Simulation summary

Formula; Space group; System; Theory; Remark; Result; measured
cubic Co1 Ni1 Si1; F-43m, no. 216; -; GGA-PBEsol; -; "D_calc 6.511 g/cc; mean nearest-neighbour distance 2.294 Å; lattice parameter a 5.297 Å; mean bond length between the Co site and its 4 nearest neighbours 2.294 Å"; -
CaSnO3; P4mm; -; DFT-LDA; -; "D_calc 5.319 g/cc; mean nearest-neighbour distance 2.076 Å; lattice parameter a 3.969 Å; cell parameter along the c axis 4.098 Å; min. NN distance for Sn 1.977 Å"; CaSnO3 (perovskite type, Pnma): density 5.572 g/cm³ (X-ray cell volume)
CO2; P6222; -; GGA-PBE; -; "D_calc 2.958 g/cc; mean nearest-neighbour distance 1.397 Å; lattice parameter a 4.287 Å; cell parameter along the c axis 4.657 Å; mean bond length between the C site and its 4 nearest neighbours 1.397 Å"; CO2 (dry ice, Pa-3): density 1560 kg/m³
MoO3; Pm-3m; -; GGA-PBE; -; "D_calc 4.297 g/cc; mean nearest-neighbour distance 1.909 Å; lattice parameter a 3.817 Å; mean bond length between the Mo site and its 6 nearest neighbours 1.909 Å"; MoO3 (orthorhombic, Pnma): density 4.71 g/cm³
monoclinic Al2 Ga1 N4 Sc1; Cm, no. 8; -; GGA-PBEsol; -; "D_calc 4.018 g/cc; mean nearest-neighbour distance 1.922 Å; lattice parameter a 11.74 Å; length of lattice vector b 3.221 Å; cell parameter along the c axis 5.584 Å; lattice angle β of the conventional cell 118.4 °"; -
tetragonal Ba2 O6 Pb1 Sn1; P4/mmm, no. 123; -; GGA-PBEsol; -; "D_calc 7.725 g/cc; mean nearest-neighbour distance 2.254 Å; lattice parameter a 4.213 Å; cell parameter along the c axis 8.436 Å; mean bond length between the Pb site and its 6 nearest neighbours 2.131 Å"; -
trigonal Be1 S3 Se1 Zn3; P3m1, no. 156; -; GGA-PBEsol; -; "D_calc 4.210 g/cc; mean nearest-neighbour distance 2.278 Å; lattice parameter a 3.741 Å; cell parameter along the c axis 12.37 Å; mean bond length between the Be site and its 4 nearest neighbours 2.237 Å"; -
cubic cupric selenide; Fm-3m, no. 225; -; GGA-PBEsol; -; "D_calc 7.343 g/cc; mean nearest-neighbour distance 2.526 Å; lattice parameter a 5.052 Å; min. NN distance for Cu 2.526 Å"; CuSe (klockmannite, P63/mmc): density 6.122 g/cm³ (298 K, X-ray density)
orthorhombic Cl4 Li2 Mn1; Cmmm, no. 65; -; GGA-PBEsol; -; "D_calc 2.612 g/cc; mean nearest-neighbour distance 2.511 Å; lattice parameter a 7.221 Å; length of lattice vector b 10.27 Å; cell parameter along the c axis 3.610 Å; mean bond length between the Mn site and its 6 nearest neighbours 2.497 Å"; -
tetragonal Na1 Sc1 Te2; I4/mcm, no. 140; -; GGA-PBEsol; -; "D_calc 4.505 g/cc; mean nearest-neighbour distance 2.969 Å; lattice parameter a 8.050 Å; cell parameter along the c axis 7.353 Å; mean bond length between the Sc site and its 4 nearest neighbours 2.803 Å"; -
M'-LuTaO4; P2/c; at 5 GPa; r²SCAN; -; "D_calc 10.03 g/cc; mean nearest-neighbour distance 1.963 Å; min. NN distance for Ta 1.868 Å"; LuTaO4 (phase not stated) at ambient pressure: density 9.75 g/cm³
rhombohedral Pd2 Sc1 Si2 Ta1; R3m, no. 160; -; GGA-PBE; -; "D_calc 7.604 g/cc; mean nearest-neighbour distance 2.560 Å; lattice parameter a 4.234 Å; cell parameter along the c axis 20.89 Å; mean first-shell distance ⟨R⟩ for the Si site 2.773 Å"; -
Ge5SiN8; F-43m; -2% biaxial strain in the (001) plane; GGA-PBEsol; -; "D_calc 6.317 g/cc; mean nearest-neighbour distance 1.864 Å; shortest N–neighbor distance in the first coordination shell 1.799 Å; longest center-to-vertex distance in the N coordination polyhedron 2.033 Å; strain component in the direction normal to (001) 1.662 %"; -
orthorhombic Ge1 Pt2 Si1; Pmn21, no. 31; -; GGA-PBE; -; "D_calc 12.65 g/cc; mean nearest-neighbour distance 2.480 Å; lattice parameter a 3.665 Å; length of lattice vector b 5.805 Å; cell parameter along the c axis 6.058 Å; mean bond length between the Pt site and its 10 nearest neighbours 2.738 Å"; -
cubic Si1 Sn1; Fm-3m, no. 225; -; GGA-PBE; -; "D_calc 5.397 g/cc; mean nearest-neighbour distance 2.827 Å; lattice parameter a 5.653 Å; min. NN distance for Sn 2.827 Å"; -
NaCl-type hafnium monoboride; -; -; DFT-LDA; -; "D_calc 11.66 g/cc; mean nearest-neighbour distance 2.380 Å; lattice parameter a 4.759 Å; mean bond length between the B site and its 6 nearest neighbours 2.380 Å"; density 12.8 g/cm³ (cubic B1, theoretical, from lattice), a = 4.62 Å (NaCl type)
trigonal O8 Si3 Sn1; P3m1, no. 156; -; r²SCAN; -; "D_calc 2.366 g/cc; mean nearest-neighbour distance 1.627 Å; lattice parameter a 5.423 Å; cell parameter along the c axis 9.120 Å; mean bond length between the Sn site and its 4 nearest neighbours 1.879 Å"; -
hexagonal In7 Li1; P-6m2, no. 187; -; GGA-PBEsol; -; "D_calc 6.889 g/cc; lattice parameter a 3.263 Å; cell parameter along the c axis 21.19 Å; mean bond length between the In site and its 12 nearest neighbours 3.278 Å"; -
MgZn3O4; P1; Cm order with 42% unlike pairs; GGA-PBE; -; "D_calc 4.784 g/cc; mean nearest-neighbour distance 1.994 Å"; -
Au4Al5Ga3; P-42m; P-42m order with 58% unlike pairs; GGA-PBE; -; "D_calc 8.320 g/cc; mean nearest-neighbour distance 2.627 Å; lattice parameter a 6.072 Å; cell parameter along the c axis 6.128 Å"; -
rhombohedral Ba1 I1 P1 Yb1; R3m, no. 160; -; GGA-PBE; -; "D_calc 5.571 g/cc; mean nearest-neighbour distance 3.096 Å; lattice parameter a 4.509 Å; cell parameter along the c axis 23.79 Å; mean bond length between the I site and its 6 nearest neighbours 3.559 Å"; -
rhombohedral As1 In4 P1 Sb2; R3m, no. 160; -; GGA-PBE; -; "D_calc 5.219 g/cc; mean nearest-neighbour distance 2.706 Å; lattice parameter a 4.494 Å; cell parameter along the c axis 44.12 Å; mean bond length between the In site and its 4 nearest neighbours 2.757 Å"; -
hexagonal Si2 Ta1 W1; P-6m2, no. 187; -; GGA-PBE; -; "D_calc 11.20 g/cc; mean nearest-neighbour distance 2.565 Å; lattice parameter a 3.101 Å; cell parameter along the c axis 7.494 Å; mean bond length between the Ta site and its 12 nearest neighbours 2.873 Å"; -
tetragonal cobaltous fluoride; P42/mnm, no. 136; -; GGA-PBE; not the ground state; "D_calc 4.460 g/cc; mean nearest-neighbour distance 2.027 Å; lattice parameter a 4.718 Å; cell parameter along the c axis 3.243 Å; mean bond length between the Co site and its 6 nearest neighbours 2.065 Å"; density 4.43 g/cm³, a = 4.695, c = 3.182 Å (rutile, 300 K)